Calculated properties

## hexagonal close-packed Al, +3.6% [11̄00]/[0001] shear strain
r2SCAN-L results
density of states within about 0.2 eV of the Fermi level: 0.410 states/eV per atom
mean Fermi velocity: 14.08 10⁵ m/s
shear stress: 0.878 GPa

## ordered Cd₀.₂₅Zn₀.₇₅S₀.₅Te₀.₅ in R3m
PET-OMAD-S+D3(BJ) (machine-learned potential) results
shear modulus (Hill average): 18.66 GPa
Young's modulus (Hill average): 50.66 GPa
elastic constant C11: 88.79 GPa
elastic constant C12: 42.02 GPa
elastic constant C13: 39.23 GPa
elastic constant C33: 118.8 GPa

## Pb₃CdSe₂Te₂ in R3̄m
r²SCAN results
mean electron effective mass: 0.17 m_e

## GeNb₃C₃Sn in R3m
r²SCAN results
volume: 16.4 Å³/atom

## SrRu₂As₂ in I4/mmm
SevenNet-0 (machine-learned potential) results
volume: 20.1 Å³/atom

## ordered Mg₀.₂Hg₀.₄Zn₀.₄O in R3m
HLE17 results
mean electron effective mass: 0.16 m_e

## Mo₃SSe₄Te in Cm
PET-OMat-S+D3(BJ) (machine-learned potential) results
remark: without LO-TO splitting
highest zone-center phonon frequency: 399 cm-1

## SbSO in I4/mmm, -2% [110] uniaxial strain
r²SCAN results
remark: without LO-TO splitting
highest zone-center phonon frequency: 522 cm-1

## TaNi₂Si₂ in I4/mmm
PBEsol results
calculated band gap: 0.00 eV

## MgV₂I₆ in C2/m
HSE06+D3(BJ) results
largest spin moment on one atom: 2.804 μB

## ordered Rb₀.₅Na₀.₅CdP in P4mm, constrained to the RbNaMg₂P₂ lattice
r2SCAN+D4 results
remark: without LO-TO splitting
highest zone-center phonon frequency: 267 cm-1

## CdZn6O7 in R3m
PET-OMAD-S (machine-learned potential) results
shear modulus (Hill average): 34.06 GPa
Young's modulus (Hill average): 94.26 GPa
elastic constant C11: 189.1 GPa
elastic constant C12: 108.1 GPa
elastic constant C13: 98.90 GPa
elastic constant C33: 225.9 GPa

## hexagonal CrSi₂, (0001) in-plane biaxial strain of -0.5%
r²SCAN results
energy relative to the unstrained cell: 0.858 meV/atom
mean in-plane stress, positive in tension: -2.404 GPa

## CoSbS₄ in C2/m, constrained to the CoAsS₄ lattice
HSE06 results
calculated smallest direct gap: 1.845 eV

## ordered Ga₀.₂₅Al₀.₇₅P₀.₇₅Sb₀.₂₅ in Cm, -3% [010] uniaxial strain, lateral dimensions fixed
LDA results
energy relative to the unstrained cell: 9.112 meV/atom
uniaxial stress, positive in tension: -4.570 GPa

## Zr₂As in P6̄2m, constrained to the Ti₂As lattice
HSE06 results
calculated band gap: 0.00 eV

## MgSnCl6 in R-3
r2SCAN+D3(BJ) results
hole mass (harmonic mean over directions): 1.065 m_e

## delta-Al₃Ni₂, +1.5% [0001]/[112̄0] shear strain
AM05 results
density of states within about 0.2 eV of the Fermi level: 0.265 states/eV per atom

## Mg2Cu3As in R-3m
r2SCAN+D3(BJ)-ATM results
density of states within about 0.2 eV of the Fermi level: 0.245 states/eV per atom

## ScInAl2N4 in C2/m
MACE-MPA-0 (machine-learned potential) results
shear modulus (Hill average): 126.4 GPa
Young's modulus (Hill average): 315.2 GPa
Poisson's ratio (Hill average): 0.246
longitudinal speed of sound in a polycrystal: 8.322 km/s
transverse speed of sound in a polycrystal: 4.828 km/s
elastic Debye temperature: 732.6 K

## rutile SnO₂, +0.8% [110] uniaxial strain
PBEsol results
volume: 12.2 Å³/atom
lab value: unstrained SnO2 (P42/mnm): volume 11.92 Å³/atom (diffraction)

## ordered In₀.₅Al₀.₅Te in C2/m
GAM results
remark: doubtful: it relaxed to a cell whose proportions differ from the given one's by over 8%
volume: 31.6 Å³/atom

## MgVO₃ in Cmcm
r²SCAN results
remark: without LO-TO splitting
highest zone-center phonon frequency: 994 cm-1

## AlInWO₆ in P312, (101̄0) in-plane biaxial strain of -2%
PBEsol results
energy relative to the unstrained cell: 10.93 meV/atom
mean in-plane stress, positive in tension: -8.474 GPa